First-principles data

## Ni2NbSn (space group Fm-3m)
vdW-DF-cx results
average volume per atom: 14.4 Å³/atom
observed: volume 14.58 Å³/atom (diffraction)

## chalcopyrite CuAlS2 (space group I-42d)
optB88-vdW results
unit-cell parameter a: 5.336 Å
cell parameter along the c axis: 10.538 Å
observed: a = 5.323 Å

## tetragonal SrC2
PBEsol results
ΔH_f: 0.10 eV atom⁻¹
observed: formation enthalpy -84.5 kJ/mol (tetragonal, 298 K)

## D022 TaPd3 (space group I4/mmm)
r²SCAN results
ΔH_f: -0.46 eV atom⁻¹
observed: formation enthalpy -144.4 kJ/mol (direct synthesis calorimetry at 1473 K)

## cubic perovskite SrGeO3
vdW-DF-cx results
average volume per atom: 11.1 Å³/atom
observed: SrGeO3 (C2/c): volume 15.91 Å³/atom (293 K, diffraction)

## CrOCl (space group Pmmn)
SCAN results
polycrystalline shear modulus G: 31.0 GPa
E (polycrystalline average): 73.5 GPa
aggregate Poisson's ratio: 0.185
C11: 189 GPa
C12: 33.9 GPa
C13: 7.9 GPa

## filled skutterudite LaFe4Sb12
r²SCAN+D4 results
remark: in its own antiferromagnetic order
net magnetization: 0.00 Bohr magnetons per atom

## HfRh3 (space group Pm-3m)
r²SCANh results
unit-cell parameter a: 3.904 Å
observed: a = 3.911 Å (Cu3Au type)

## wurtzite CdS (space group P63mc), on the r2SCAN+rVV10 structure
PBE0 results
calculated energy band gap: 2.87 eV
observed: band gap 2.42 eV

## marcasite-type CrSb2
RPBE results
unit-cell parameter a: 6.111 Å
unit-cell parameter b: 6.989 Å
cell parameter along the c axis: 3.348 Å
observed: a = 6.028, b = 6.874, c = 3.272 Å (powder, on the paper's own axes)

## SnNb2O6 (space group No. 15)
vdW-DF-cx results
calculated minimum vertical gap between the valence and conduction bands: 1.87 eV

## ZnSeO3 (space group No. 61)
rev-vdW-DF2 results
average volume per atom: 13.5 Å³/atom
observed: volume 13.40 Å³/atom (diffraction)

## red lead (Pb3O4)
vdW-DF3-opt2 results
calculated energy band gap: 1.14 eV
observed: band gap 2.1 eV (powder, optical)

## EuF3 (space group Pnma)
r²SCAN+D4 results
net magnetization: 1.50 Bohr magnetons per atom

## mullite-type BiMn2O5
r²SCAN+D3 results
unit-cell parameter a: 7.494 Å
unit-cell parameter b: 8.540 Å
cell parameter along the c axis: 5.721 Å
observed: a = 7.54, b = 8.534, c = 5.766 Å (diffraction, on the paper's own axes)

## Tl (space group No. 194)
optB88-vdW results
speed of sound for longitudinal waves: 1.87 km/s
transverse elastic wave velocity: 0.750 km/s
T_Debye: 78.8 K
observed: longitudinal speed of sound 1630 m/s (293 K), transverse speed of sound 480 m/s, Debye temperature 96 K (moderate-temperature value)